DFT results

We ran Stillinger-Weber (force field) on ZnS [P42/mnm] and found that its single-crystal elastic constant C44 is 29.28 GPa, its Poisson's ratio (Voigt–Reuss–Hill average) is 0.352, its longitudinal wave velocity of the polycrystalline aggregate is 6.001 km s⁻¹, its transverse elastic wave velocity in the polycrystal is 2.871 km s⁻¹ and its Debye characteristic temperature from elastic data is 342.3 K. In the lab, ZnS (F-43m) shows a longitudinal speed of sound of 5.4 km/s (from the elastic moduli and density). In the lab, ZnS (phase not stated) shows a Poisson's ratio of 0.29 and a Debye temperature of 315 K (calorimetric, limit T to 0 K). In the lab, ZnS (sphalerite, F-43m) shows a transverse speed of sound of 2.56 km/s.
When Ag2AlBSe4 [I-4] is calculated with r²SCAN-L, the hole effective mass (harmonic mean over directions) is 0.829 mₑ.
We ran DFT-PBEsol on VPd2 [Immm] (-1% biaxial strain in the (010) plane) and found that its mean density of states in a window of roughly ±0.2 eV centred on EF is 0.791 states/eV per atom, its avg. Fermi velocity vF is 4.218 10⁵ m/s, its ΔE vs. the undeformed cell is 1.762 meV/atom and its average in-plane stress (tensile positive) is -2.305 GPa.
When PoSbBr [P3m1] is calculated with r²SCAN+D3(BJ), the effective mass of electrons is 0.11 mₑ.
When Ag₂ZnBr₂I₂ [P1] is calculated with GFN1-xTB (tight binding), the Debye characteristic temperature from elastic data is 116.2 K.
When SrAu₄Sb₄ [I4/m] is calculated with hybrid DFT (HSE06), the formation energy from the elements is -0.29 eV atom⁻¹.
When TlCaSbBr₆ [P312] is calculated with PET-OMAD-S (machine-learned potential) (remark: without LO-TO splitting), the highest optical phonon frequency at Γ is 202 cm⁻¹.
When Be4RuGe [F-43m] is calculated with optPBE-vdW, the mean density of states in a window of roughly ±0.2 eV centred on EF is 0.143 states/eV per atom, the shear modulus (VRH average) is 66.34 GPa, the E_Hill is 174.3 GPa, the single-crystal elastic constant C11 is 318.3 GPa, the single-crystal elastic constant C12 is 74.71 GPa and the single-crystal elastic constant C44 is 43.08 GPa.
When C₄Br₄S₃ [P1̄] is calculated with r²SCAN+D3(BJ) (remark: doubtful), the hole effective mass (harmonic mean over directions) is 2.951 mₑ.
When ordered Hf₃Zr₀.₅Ti₀.₅P [P4/mmm] is calculated with DFT-PBEsol, the average volume per atom is 21.8 A^3/atom.
We ran DFT-PBEsol on LaRu₂FeO₆ [R3] (-2.4% (0001) biaxial strain) (remark: doubtful) and found that its ΔE vs. the undeformed cell is 9.108 meV/atom and its average in-plane stress (tensile positive) is -5.293 GPa.
We ran rVV10 on CH₄N₂S [P2₁2₁2] (remark: doubtful) and found that its hole effective mass (harmonic mean over directions) is 1.790 mₑ.
We ran DFT-PBEsol on BaLuTe2H [P4/mmm] and found that its average volume per atom is 28.8 A^3/atom.
We ran SevenNet-0 (machine-learned potential) on MgTi3Cu4 [R-3m] (remark: without LO-TO splitting) and found that its highest optical phonon frequency at Γ is 244 cm⁻¹.
When ordered Cd₀.₇₅Hg₀.₂₅S₀.₅Te₀.₅ [Pm] is calculated with Stillinger-Weber (force field) (remark: without LO-TO splitting), the highest optical phonon frequency at Γ is 347 cm⁻¹.
We ran DFT-PBEsol on Hf3TiO8 [R-3m] (at 15 GPa) and found that its effective mass of electrons is 1.99 mₑ.